When CoBe<sub>8</sub> [I4/mmm] is calculated with r2SCAN, the volume per atom is 8.1 Å^3/atom.
We ran r2SCAN on Li3MoO4 [P-1] and found that its volume per atom is 9.0 Å^3/atom.
We ran r2SCAN+rVV10 on SnSiTe3 [C2/m] and found that its volume per atom is 32.7 Å^3/atom.
When Nb<sub>2</sub>RuB<sub>2</sub> [P4/mnc] is calculated with PBEsol, the volume per atom is 11.7 Å^3/atom.
We ran r2SCAN on MgSiAsP [I2<sub>1</sub>2<sub>1</sub>2<sub>1</sub>] and found that its volume per atom is 22.0 Å^3/atom.
When AgAlTeS [Cc] is calculated with r2SCANh, the volume per atom is 25.6 Å^3/atom.
We ran HSE06+D3 on AgInSnSe<sub>4</sub> [I-4] and found that its volume per atom is 26.7 Å^3/atom.
When Ca<sub>2</sub>Ti<sub>3</sub>O<sub>8</sub> [C2/m] is calculated with r2SCAN, the volume per atom is 12.3 Å^3/atom.
We ran r2SCAN on PrFeGe3 [I4mm] and found that its volume per atom is 18.9 Å^3/atom.
We ran r2SCAN on In<sub>2</sub>MoO<sub>6</sub> [P4<sub>2</sub>/mnm] and found that its volume per atom is 12.3 Å^3/atom.
When La<sub>3</sub>NiAu<sub>3</sub> [R-3] is calculated with r2SCAN+rVV10, the volume per atom is 24.1 Å^3/atom.
When ScV2Al4 [I4/mmm] is calculated with r2SCAN, the volume per atom is 16.2 Å^3/atom.
We ran r2SCAN+rVV10 on Y<sub>2</sub>SnTe [P4/mmm] and found that its volume per atom is 29.5 Å^3/atom.
When NaNi<sub>2</sub>IO<sub>6</sub> [R-3] is calculated with r2SCAN+U, the volume per atom is 12.9 Å^3/atom.
We ran LDA on U<sub>2</sub>Co<sub>2</sub>In [P4/mbm] and found that its volume per atom is 16.9 Å^3/atom.
We ran r2SCAN on PmMg [Pm-3m] and found that its volume per atom is 29.0 Å^3/atom.
When MgZr2 [R-3m] is calculated with r2SCAN, the volume per atom is 23.5 Å^3/atom.
We ran r2SCAN on SrRhBi [P2<sub>1</sub>/c] and found that its volume per atom is 27.7 Å^3/atom.
When Ti<sub>2</sub>CuIn [P4/mmm] is calculated with r2SCAN, the volume per atom is 16.8 Å^3/atom.
We ran r2SCAN on V4WCr [Cmmm] and found that its volume per atom is 13.6 Å^3/atom.
When BaZrO<sub>3</sub> (barium zirconium oxide) [Imma] is calculated with r2SCAN+rVV10, the volume per atom is 14.7 Å^3/atom. Measurements on BaZrO3 (Pm-3m) find a volume of 14.73 Å³/atom (diffraction).
We ran r2SCAN on Pt2Cu3 [R-3m] and found that its volume per atom is 13.2 Å^3/atom.
When K2PdP2 [Cmcm] is calculated with r2SCAN+rVV10, the volume per atom is 25.7 Å^3/atom. When it is measured, the volume is 26.05 Å³/atom (diffraction).
We ran r2SCAN+rVV10 on 1T-SiTe2 [P-3m1] and found that its volume per atom is 27.9 Å^3/atom.
When B1 calcium monotelluride is calculated with r2SCAN+rVV10, the volume per atom is 32.0 Å^3/atom. In the lab, it shows a volume of 31.93 Å³/atom (diffraction).
When Li<sub>2</sub>CdGeO<sub>4</sub> [Pmn2<sub>1</sub>] is calculated with r2SCAN, the volume per atom is 11.6 Å^3/atom. In the lab, it shows a volume of 11.65 Å³/atom (diffraction).
We ran r2SCAN+rVV10 on ordered Ba<sub>0.25</sub>Sr<sub>0.75</sub>TiO<sub>3</sub> [P4/mmm] and found that its volume per atom is 12.0 Å^3/atom.
We ran r2SCAN+rVV10 on KAu<sub>3</sub>In<sub>4</sub> [P4/mmm] and found that its volume per atom is 24.6 Å^3/atom.
We ran r2SCAN on Nb<sub>4</sub>C<sub>3</sub> [C2/m] and found that its volume per atom is 12.6 Å^3/atom.
We ran r2SCAN on HfMoN<sub>2</sub> [Pnma] and found that its volume per atom is 10.8 Å^3/atom.
We ran r2SCAN on TiV<sub>2</sub> [I4/mmm] and found that its volume per atom is 15.4 Å^3/atom.
When Y<sub>3</sub>Mg<sub>5</sub> [Cmmm] is calculated with r2SCAN, the volume per atom is 26.5 Å^3/atom.